Simulation summary

| Crystal | Symmetry | Functional | Eg (r2SCAN, no SOC) [eV] | lab value |
|---|---|---|---|---|
| rhombohedral Ba3Y4O9 | R32 | r²SCAN | 3.88 | Ba3Y4O9 (R3): band gap 5.59 eV (powder, diffuse reflectance) |
| monoclinic Ca2AlTaO6 | P21/c | r²SCAN | 4.77 | - |
| orthorhombic CsBaPS4 | Pnma | r²SCAN | 2.69 | - |
| Rb2KLuCl6 | Fm-3m | r²SCAN | 5.65 | - |
| monoclinic C10H6Cu2N4 | C2/c | r²SCAN | 1.61 | - |
| triclinic C12H11F3N6 | P-1 | r²SCAN | 3.93 | - |
| monoclinic Ca2AsCl | C2/c | r²SCAN | 1.62 | - |
| tetragonal K2RaTa2O7 | I4/mmm | r²SCAN | 2.43 | - |
| AgCuGa2O4 | P-6m2 | r²SCAN | 0.60 | - |
| rhombohedral Cs8OCl3F3 | R-3m | r²SCAN | 2.26 | - |
| Ba2SbI | R-3m | r²SCAN | 1.24 | - |
| α-TiNI | Pmmn | r²SCAN | 0.07 | - |
| Cu2C4N2H4SI2 | P-1 | r²SCAN | 1.06 | - |
| C16H13ClFN3O2S | P-1 | r²SCAN | 1.97 | - |
| rhombohedral CdPtF6 | R-3 | r²SCAN | 2.83 | - |
| Ca3MgSe4 | P4/mmm | r²SCAN | 2.48 | - |
| CuCdVO4 | Cmcm | r²SCAN | 1.19 | - |
| monoclinic NiTiSnS3 | P21/m | r²SCAN | 0.09 | - |
| trigonal CuNbF6 | P-31c | r²SCAN | 0.89 | - |
| orthorhombic CsNaPtSb2 | Cmcm | r²SCAN | 0.49 | - |
| triclinic C26H42N4 | P-1 | r²SCAN | 3.04 | - |
| hexagonal Sc(BF4)3 | P63/m | r²SCAN | 5.99 | - |
| triclinic C24H14F12N4O8Rh2 | P-1 | r²SCAN | 0.64 | - |
| Al2TeSe2 | I41md | r²SCAN | 2.92 | - |
| tetragonal K2CaMgAs2 | P-4m2 | r²SCAN | 1.78 | - |
| CH3N5OZn | Pbcm | r²SCAN | 3.82 | - |
| orthorhombic RbHg(OCN)3 | Pnma | r²SCAN | 3.77 | - |
| trigonal Y2CClF | P3m1 | r²SCAN | 1.54 | - |
| monoclinic Ba2CaWO6 | C2/m | r²SCAN | 3.34 | Ba2CaWO6 (I4/m): band gap 3.6 eV (powder, diffuse reflectance) |
| orthorhombic Na4CaCl6 | Cmcm | r²SCAN | 5.59 | - |
| orthorhombic La(OH)2Cl | Pnma | r²SCAN | 5.09 | - |
| BaRuO5 | R-3c | r²SCAN | 1.20 | - |